Calculated properties

When CsRb2CdF5 [Immm, orthorhombic] is calculated with GGA-PBEsol (remark: doubtful), the harmonic mean of the directional hole effective masses is 1.946 m₀.

When scheelite-type barium molybdate (+3% uniaxial strain along [100]) is calculated with HSE, the V/N is 17 Å^3/atom. In experiments on unstrained BaMoO4 (I41/a), the volume is 16.67 Å³/atom (298 K, diffraction).

We ran HSE06+D3(BJ) on C16H10CdN4S4 [C2, monoclinic] and found that its computed electronic band gap is 3.5 eV.

We ran LDA (VWN) on ZrCo5 [F-43m, cubic] and found that its computed electronic band gap is 0.0 eV.

We ran mBJ on K2NiF4-type barium orthostannate (+4.5% shear strain between [110] and [001]) and found that its computed direct band gap is 4.372 eV.

When RbAlAsH [P6_3mc, hexagonal] is calculated with r2SCAN+D3(BJ) (remark: doubtful: it includes the strain energy of another functional's geometry), the enthalpy of formation is -0.6 eV/atom.

When Pb2Zn3S5 [R3m, rhombohedral] (at 3 GPa) is calculated with PET-OMAD-S (machine-learned potential), the V/N is 23 Å^3/atom.

When fcc tungsten is calculated with GGA-PBEsol, the V/N is 16 Å^3/atom. Experiment gives W (Im-3m) a volume of 15.85 Å³/atom (diffraction).

When AuAg [I4_1/amd, tetragonal] (started as I41/amd) is calculated with PET-OMat-S (machine-learned potential), the bulk elastic modulus is 111 GPa.

We ran MACE-MPA-0 (machine-learned potential) on Mg3Al3Si2TaO14 [P321, trigonal] and found that its V/N is 11 Å^3/atom.

We ran r²SCAN on LiBi [Pm-3m] and found that its mass density is 7.707 g/cm3, its nearest-neighbor distance averaged over all atoms is 3.115 Å, its cell parameter a is 3.597 Å and its shortest interatomic distance involving Bi is 3.115 Å. Experiment gives LiBi (tetragonal, P4/mmm) a density of 7.43 g/cm³ (X-ray).

When diplatinum silicide [P6_3/mmc, hexagonal] is calculated with GGA-PBEsol, the average DOS within approximately ±0.2 eV of the Fermi level is 0.408 states/eV per atom.